First-principles data

| Compound | Space group | Case | Theory | Remark | Result | experimental value |
|---|---|---|---|---|---|---|
| ordered Cd0.25Zn0.125Hg0.625S0.25Te0.75 | No. 8 | - | DFT-PBEsol | - | mixing energy relative to CdHg3STe3 and CdZn3STe3 in the Pmm2 structure 1.986 meV/atom | - |
| LaScPd5PtSi | No. 8 | - | N12 | doubtful: it includes the strain energy of another functional's geometry | ΔHf -0.9 eV atom⁻¹ | - |
| Ti4MnRh3 | P4/mmm | (110) surface, 10.5 Å film | DFT-HSE06 | doubtful: it includes the strain energy of another functional's geometry | surface energy σ 2.2 J m-2 | - |
| CsVSe3 | No. 20 | - | DFT-PBEsol | - | computed band-gap energy 0.0 eV | - |
| YHf2Zr3N6 | No. 2 | neutral N_i, 36-atom simulation cell | r2SCAN+SOC | - | mean density of states in a window of roughly ±0.4 eV centred on EF 0.254 states/eV per atom | - |
| MnBiSe2Br | No. 62 | - | DFT-HSE06 | not the ground state | a 10.08 angstrom; unit-cell edge length b 4.044 angstrom; lattice constant c 13.10 angstrom; crystal density 6.241 g/cm3; mean nearest-neighbor separation 2.687 angstrom; closest atom–atom distance 2.682 angstrom | a = 9.995, b = 4.027, c = 12.928 Å (on the paper's own axes) |
| SrSbO2Cl | No. 63 | neutral Sb_Sr, vs. pure elements, 30 atoms/cell | DFT-r2SCAN | - | ΔEf 6.8 eV | - |
| In4Bi | C2/m | (001) surface, 16.5 Å film | HSE12s | - | work function 4.0 eV | - |